GdCu5 [P6/mmm], (10-10) surface
functional: RPBE
remark: on the GdCu side of (10−10), with the saddle 0.36 eV below the gas
dissociative adsorption barrier of gas-phase H2O (RPBE): 0.00 eV

MnIr2 [Immm]
functional: r²SCAN
magnetization allowing for noncollinear spins: 0.00 T
energy of the FM state above the lowest magnetic order (collinear or noncollinear): 218 meV per magnetic atom

triclinic copper zinc germanide (Cu7Zn4Ge) [P-1, no. 2]
functional: r2SCAN+rVV10
remark: 72% if the elements aren't told apart
percentage area of the main crystallographic form in the equilibrium habit: 20 %

orthorhombic barium terbium oxide (BaTb2O4) [Pnma, no. 62]
functional: r²SCAN
crystallographic density D_x: 7.81 g/cc
E_hull (compound itself excluded from the hull): -30 meV/atom

tetradymite-type Sb2Te2Se [R-3m], scheme: MBD-FI, parts: layers
functional: HSE06+TS (on r2SCAN+rVV10's structures)
exfoliation energy per unit area (HSE06+TS-vdW): 16.5 meV/Å²

Ti5Sb3 [P63/mcm]
functional: r2SCAN+rVV10
V/N: 18.8 A^3/atom
measured: Ti5Sb3 (Pnma): volume = 19.00 Å³/atom (diffraction)

orthorhombic Ta-Nb-Au compound TaNb2Au [Cmmm, no. 65]
functional: r²SCAN
total magnetic moment per atom: 0.00 μ_B/atom

orthorhombic Sc3PN [Cmcm, no. 63]
functional: r2SCAN+rVV10
V/N: 15.6 A^3/atom

monoclinic scandium iron carbide (Sc2Fe2C3) [C2/m, no. 12]
functional: r²SCAN
crystallographic density D_x: 4.92 g/cc
E_hull (compound itself excluded from the hull): 85 meV/atom
cohesive energy E_c: 6.04 eV/atom
total DOS at the Fermi energy: 0.24 per eV per atom

monoclinic Bi2NiMnO6 (bismuth nickel manganese oxide) [C2/c, no. 15]
functional: r2SCAN+U
V/N: 11.7 A^3/atom

cubic Nb-Ru-Pd compound Nb6RuPd [Pm-3, no. 200], (221) surface plane
functional: r²SCAN
E_vac − E_F: 3.82 eV

rock-salt magnesium sulfide [Fm-3m, no. 225], nitrogen incorporated on the sulfur sublattice (N_S)
functional: the study of a defect (r2SCAN, along one configuration coordinate)
defect emission linewidth (FWHM) at T = 300 K: 0.59 eV
HR factor of the defect: 29.1

LiTi3O6 [Cm], (201) surface
functional: r²SCAN
E_ads(O) from r2SCAN: -1.158 eV
E_ads of OOH (r2SCAN): 2.01 eV
r²SCAN adsorption energy difference ΔE_O − ΔE_OOH: -3.17 eV

Sc3ZrO [Cm], (100) surface
functional: RPBE
E_ad of N using RPBE: -2.80 eV

hexagonal yttrium indium oxide [P6_3cm, no. 185], tin incorporated on the indium sublattice (Sn_In)
functional: the study of a defect (r2SCAN, against HSE06's band edges)
mid-gap defect formation energy in the most favourable chemical-potential limit: -0.79 eV

tetragonal BaC4O4 (barium squarate) [I4/mcm, no. 140], (100) surface plane
functional: r2SCAN+rVV10
valence band maximum below the vacuum level: 5.34 eV

triclinic Rh7WSe36Cl24 [P1, no. 1]
functional: HSE
theoretical minimum direct band gap: 1.77 eV

cubic Ga8Sb7N [F-43m, no. 216]
functional: r2SCAN+rVV10
crystallographic density D_x: 5.72 g/cc
E_hull (compound itself excluded from the hull): 198 meV/atom
cohesive energy E_c: 3.11 eV/atom
total DOS at the Fermi energy: 0.24 per eV per atom

hexagonal Cu3Si (tricopper silicide) [P6_3/mmc, no. 194], copper interstitial (Cu_i)
functional: r²SCAN
binding energy E_b of one inserted Cu atom: -2.55 eV
relaxation volume of one Cu interstitial: 21.6 Å3
difference in total cell magnetic moment (with minus without one interstitial Cu atom): 0.00 μ_B

orthorhombic YBO3 (yttrium borate) [Cmcm, no. 63]
functional: an optimally tuned hybrid (PBE-based)
tuned fraction of short-range exact exchange: 32.1 %
Wannier spread Ω of the orbital used for tuning: 1.20 Å²

monoclinic Sr7Ag8Cd(AsO4)8 [Cm, no. 8]
functional: HSE
ΔH_f: -1.63 eV/atom

Ba2GaN [Pnma], (210) surface
functional: r²SCAN
surface energy σ: 0.42 J m⁻²

Ba2Hf3S8 [C2/m]
functional: r2SCAN+rVV10
V/N: 26.9 A^3/atom

tetragonal hafnium selenide (Hf3Se2) [I4/mmm, no. 139]
functional: r2SCAN+rVV10
ΔH_f: -1.08 eV/atom

tetragonal ordered AlSb0.5As0.5 [P-4m2, no. 115], (100) surface plane
functional: band alignment in G0W0 (on r2SCAN's bands)
G0W0 ionization potential: 5.87 eV
EA (G0W0, most stable surface): 4.25 eV

monoclinic lithium barium lutetium sulfide (LiBaLuS3) [C2/m, no. 12]
functional: RPA on RPBE's orbitals, for r2SCAN's lowest face
RPA surface energy: 0.58 J m⁻²

Ca5In3 [I4/mcm]
functional: r²SCAN
bulk modulus K: 29 GPa

chalcopyrite zinc silicon arsenide
functional: a search for surface states (r2SCAN+rVV10)
remark: may differ on a face or cut of like energy
surface band gap (semilocal DFT): 0.65 eV

L12 Cu3Al [Pm-3m, no. 221], carbon interstitial (C_i)
functional: r²SCAN
binding energy E_b of one inserted C atom: -2.47 eV
relaxation volume of one C interstitial: 9.5 Å3
difference in total cell magnetic moment (with minus without one interstitial C atom): 0.00 μ_B

cubic Li-Tl compound LiTl [Pm-3m, no. 221], (211) surface plane
functional: r²SCAN
surface energy σ: 0.54 J m⁻²

triclinic Sb(N3)3 (antimony triazide) [P-1, no. 2]
functional: r2SCAN+rVV10
ΔH_f: 0.56 eV/atom

monoclinic Na2CeO3 (sodium cerate) [C2/c, no. 15]
functional: HSE
theoretical minimum direct band gap: 4.36 eV
bandgap calculated with spin–orbit coupling (SOC): 4.27 eV